Calculated properties

DFT-PBEsol run on IrO2 (iridium oxide), film, in (100) orientation,, about 11 Å thick, with Se for the outermost O finished: DOS near E_F (about ±0.2 eV) = 0.689 states/eV per atom
DFT (r2SCAN) run on CdCoC2O6 (R-3) finished: maximum local spin moment = 2.712 Bohr magnetons, mixing enthalpy with respect to R-3c CdCO3 and R-3c CoCO3 = -0.306 meV atom⁻¹
DFT (LDA) run on AlBN2 (Pmc21), (010) surface plane, 10.0 Å film finished: conduction band minimum below the vacuum level = 3.37 eV
BLYP run on RbSbO3 (Pm-3m) (remark: doubtful) finished: DOS near E_F (about ±0.4 eV) = 0.207 states/eV per atom
optB88-vdW run on bcc tantalum finished: DOS near E_F (about ±0.4 eV) = 1.317 states/eV per atom
PET-OMAD-S (machine-learned potential) run on InGaBAs3 (P3m1), (11-20) surface plane, 5.8 Å film finished: γ_surf = 0.32 J m-2
DFT-PBEsol run on Lu4Pt2CoNiSb4 (R3m) finished: DOS near E_F (about ±0.4 eV) = 0.342 states/eV per atom
DFT-PBE run on WSBr (F-43m), (001) surface plane, 15.1 Å film finished: mean NN distance = 2.492 Å, geometric slab thickness excluding atomic radii = 12.90 Å, separation of the closest pair of atoms = 2.331 Å
DFT (LDA) run on SrCaH4, film, in (010) orientation,, about 14 Å thick (on the ordered crystal's own axes) finished: E_vac − E_VBM = 4.06 eV
DFT-PBEsol run on WZ aluminum arsenide, neutral V_{Al} defect, 36-atom cell, As-rich (remark: doubtful) finished: defect formation energy = 3.07 eV
PBE+D3(BJ) run on ScVAs2Br2 (Pm), two-dimensional (2D) nanosheet, 2 layers finished: energy of cleavage = 0.44 J m-2
DFT (LDA) run on Sn2MgO3 (Cmme), two-dimensional (2D) nanosheet, 1 layer finished: energy of cleavage = 0.35 J m-2
DFT-PBE run on HfSe2, P substituting for Se in a sheet, 3.12% P finished: DOS near E_F (about ±0.4 eV) = 0.166 states/eV per atom
DFT-PBEsol run on Ni2InBi (Pmn21) finished: theoretical band gap = 0.00 eV
RPBE run on LiBGeO4 (I-4), (100) surface, 11.4 Å film finished: theoretical band gap = 3.47 eV
DFT (LDA) run on hcp nickel (P63/mmc), (0001) surface plane, 6.1 Å film finished: WF = 5.52 eV; vs observed: Ni (Fm-3m): work function 5.2 eV
revPBE run on Ga4Al3BN4As4 (P3m1) finished: DOS near E_F (about ±0.4 eV) = 0.116 states/eV per atom
HSE06@PBE run on SnSiO4 (P21/c) finished: theoretical band gap = 3.99 eV
DFT-PBEsol run on HT-lithium cobalt oxide finished: mean atomic volume = 7.9 Å3/atom; vs observed: volume 8.04 Å³/atom (298 K, diffraction)
DFT-PBE run on Sn3Ge5 (R3m), neutral Sn vacancy (site 1 of 3), 32-atom cell finished: DOS near E_F (about ±0.4 eV) = 0.248 states/eV per atom
DFT-PBE run on PdAuSn8 (C2), Bi_{Sn} defect (site 2 of 2), 1 in 24 finished: DOS near E_F (about ±0.4 eV) = 0.401 states/eV per atom
DFT (r2SCAN) run on CsCl-type cesium hydride, (110) surface plane, 10.9 Å film (remark: doubtful: it includes the strain energy of another functional's geometry) finished: γ_surf = 0.20 J m-2
PET-MAD-S 1.6+D3(BJ) (machine-learned potential) run on GaTeCl (Pnnm), two-dimensional (2D) nanosheet, 1 layer finished: formation energy = -0.83 eV atom⁻¹
SevenNet-l3i5 (machine-learned potential) run on cubic potassium hexafluorosilicate, neutral V_{F} defect, 36-atom cell, from the pure elements finished: defect formation energy = 4.81 eV